DFT-LDA predicts that the alpha-quartz beryllium fluoride (0001) surface (film thickness 7.0 Å) has an IP of 10.03 eV. PBE+D3(BJ) gives a two-dimensional crystal of Sc2Sb2S3Te3 (No. 8) (1 ML) (remark: doubtful) an electron affinity χ of 4.18 eV. r2SCAN meta-GGA predicts that a sheet of GeTiO3 (R-3) (1 layer) has an electron affinity χ of 4.09 eV. DFT (PBEsol) gives the (100) surface of Sr2Ca2SiGe (Pmn21) (4.9 Å film) an average nearest-neighbor distance of 2.933 Å, a distance between the top and bottom atomic planes of the slab of 3.019 Å and a minimum nearest-neighbour distance of 2.877 Å. r2SCAN meta-GGA gives the chalcopyrite AGSe (110) surface (No. 122) (film thickness 8.4 Å) a theoretical direct band gap of 1.773 eV. Measurements on bulk AgGaSe2 (I-42d) find a band gap of 1.79 eV. HSEsol gives hafnium titanate (HfTiO4) (No. 88) a theoretical band gap of 4.88 eV. Experimentally, HfTiO4 (orthorhombic, Pbcn) has an optical gap of 3.42 eV (film, as deposited, indirect allowed transition, XPS Hf:Ti 0.48:0.52, optical absorption). DFT (PBEsol) gives the InBAsP (100) surface (No. 31) (film thickness 7.4 Å) an electron affinity χ of 4.14 eV. r2SCAN meta-GGA gives ZrCuSi2 (P4/nmm) an electronic DOS in a window of about ±0.2 eV centered on the Fermi energy of 0.406 states/eV per atom. DFT (PBEsol) gives NbTaK2O6 (No. 123) a cell volume per atom of 12.7 A^3/atom. DFT (PBEsol) gives PbLi3NaO4 (No. 2) a Voigt–Reuss–Hill shear modulus of 37.85 GPa, a polycrystalline Young's modulus (Hill) of 96.60 GPa, a largest normal-mode wavenumber at the simulation cell's Brillouin-zone center of 598.5 cm-1, a Poisson's ratio (Hill) of 0.276, a vL (polycrystal) of 4.832 km s⁻¹ and a polycrystalline transverse sound velocity of 2.688 km s⁻¹. BLYP gives CoNi4AlSi4 (Cmmm) (remark: doubtful: it includes the strain energy of another functional's geometry) a formation energy per atom of -0.11 eV atom⁻¹. DFT (PBE) predicts that a Sb_Ge center in SnGe2SiO8 (No. 5) (1-in-4 replacement) (remark: doubtful: it includes the strain energy of another functional's geometry) has a substitution energy of 2.67 eV. r2SCAN meta-GGA predicts that a H_i^0 center in Sr3BaF8 (No. 221) (24-atom supercell, elemental reference states) has a formation energy of 2.30 eV. HSE06 hybrid DFT predicts that the (11-20) surface of GaAlNP (P3m1) (7.0 Å film) has a theoretical band gap of 2.29 eV. SevenNet-l3i5 (machine-learned potential) predicts that Ga3InSb4 (No. 215) has a formation energy per atom of -0.13 eV atom⁻¹. PET-OMat-S (machine-learned potential) gives a (001) slab of cuprostibite (dicopper antimonide) (film thickness 6.1 Å) a specific surface energy of 0.56 J/m2.